Computed values

Q: What does HSE03 give for Cr2Pt4NiPd [I4/mmm]?
A: The calculated band-gap energy is 0.0 eV.

Task: estimate the PBEsol+DMFT result for TaTiVN3 [P3].
Answer: calculated band-gap energy 0.0 eV

Q: What does rVV10 give for V2WC2 [#160]?
A: The calculated band-gap energy is 0.0 eV.

Task: estimate the PBEsol+DMFT result for MnPd3O6 [#65].
Answer: calculated band-gap energy 0.6 eV

In the lab, unstrained YSi2 (phase not stated) shows a band gap of 0 eV (metallic, no gap).
Task: estimate the HISS result for yttrium disilicide [#191] ([1-100] axis strained uniaxially by +1.2%).
Answer: calculated band-gap energy 0.0 eV

When unstrained Ba2ScTaO6 (Fm-3m) is measured, the band gap is 4.66 eV (powder, diffuse reflectance).
Task: estimate the MN15-L result for Ba2ScTaO6 [#225] (in the unit cell of Ba2FeTaO6).
Answer: calculated band-gap energy 4.1 eV

Q: What does WC give for CoNi2Ga [#123] ([001] axis strained uniaxially by -2%)?
A: The calculated band-gap energy is 0.0 eV.

Task: estimate the HSEsol result for ordered ScZn0.5Cd0.5Sn [#38].
Answer: calculated band-gap energy 0.0 eV

Task: estimate the rev-vdW-DF2 result for RaSr2Se3 [P-3m1] (+2% biaxial strain in the (11-20) plane, other dimensions held).
Answer: calculated band-gap energy 2.1 eV

Q: What does HSE06 give for Li2HgSe2 [#139]?
A: The calculated band-gap energy is 1.3 eV.

Task: estimate the LDA result for HfSeH2 [#160] (in the unit cell of HfSH2) (remark: doubtful: the gap is so narrow that the bands may be crossed or inverted).
Answer: calculated band-gap energy 0.1 eV

Task: estimate the GW (G0W0@PBEsol) result for hexagonal Li3P [P63/mmc] (at 9 GPa).
Answer: calculated band-gap energy 1.2 eV

Task: estimate the r²SCAN result for TiSi2C3 [I-4m2].
Answer: calculated band-gap energy 1.1 eV

Q: What does optB88-vdW give for Pb3Sn2S3Se2 [#160] (P = 2 GPa)?
A: The calculated band-gap energy is 0.2 eV.

Q: What does r²SCAN give for Ba2CaMg6Sb6 [#162]?
A: The calculated band-gap energy is 1.2 eV.

Q: What does HSE12s+SOC give for BaPdZn2 [R-3m]?
A: The calculated band-gap energy is 0.0 eV.

Task: estimate the WC result for HfTi2C3 [P-3m1].
Answer: calculated band-gap energy 0.0 eV

Q: What does M11 give for BaZrP2O8 [C2/m] (on the lattice of BaGeP2O8)?
A: The calculated band-gap energy is 11.9 eV.

Task: estimate the GW (G0W0@r²SCAN) result for CaPbF6 [Fm-3m].
Answer: calculated band-gap energy 7.5 eV

Experiment gives CuYTe2 (low-temperature trigonal, P-3m1) a band gap of 0.6 eV (ceramic).
Task: estimate the HISS result for CuYTe2 [#122].
Answer: calculated band-gap energy 2.4 eV

Q: What does LAK give for SnPtTe4 [#74]?
A: The calculated band-gap energy is 0.0 eV.

Q: What does HSE06 give for Si2Se [#63] (P = 2 GPa) (remark: doubtful)?
A: The calculated band-gap energy is 0.4 eV.

Task: estimate the LDA result for PdAs2 [Pa-3].
Answer: calculated band-gap energy 0.0 eV

Task: estimate the SCAN+rVV10 result for Ti3S5Se [Cm] (on the lattice of Ge3S5Se).
Answer: calculated band-gap energy 0.0 eV

Q: What does HSE06 give for MnRh [#51] (remark: not the ground state; doubtful)?
A: The calculated band-gap energy is 0.0 eV.

Task: estimate the HSE06 result for ordered Cd0.8Mg0.2S0.8Se0.2 [#160].
Answer: calculated band-gap energy 1.8 eV

When unstrained SnS2 (2H polytype, hexagonal layered, P-3m1) is measured, the band gap is 2.48 eV (single crystal, 0 K, FTIR optical absorption).
Task: estimate the RS-DDH result for 2H-tin disulfide (applied [1-100]–[0001] shear of +0.75%).
Answer: calculated band-gap energy 2.3 eV

Q: What does DD-RSH-CAM give for K2CdGeS4 [#82]?
A: The calculated band-gap energy is 4.3 eV.

Q: What does SOGGA give for Sr2Se3 [#109]?
A: The calculated band-gap energy is 0.2 eV.

Task: estimate the HSE06 result for TaAgPtPd [#119] (in the unit cell of TaRhPtPd).
Answer: calculated band-gap energy 0.0 eV

Task: estimate the HSE06 result for BaLaAu2Sn2 [P-3m1] (+1.5% uniaxial strain along [0001]).
Answer: calculated band-gap energy 0.0 eV

Task: estimate the HISS+SOC result for ordered Mg0.4Cd0.2Hg0.2Zn0.2S [#8].
Answer: calculated band-gap energy 3.1 eV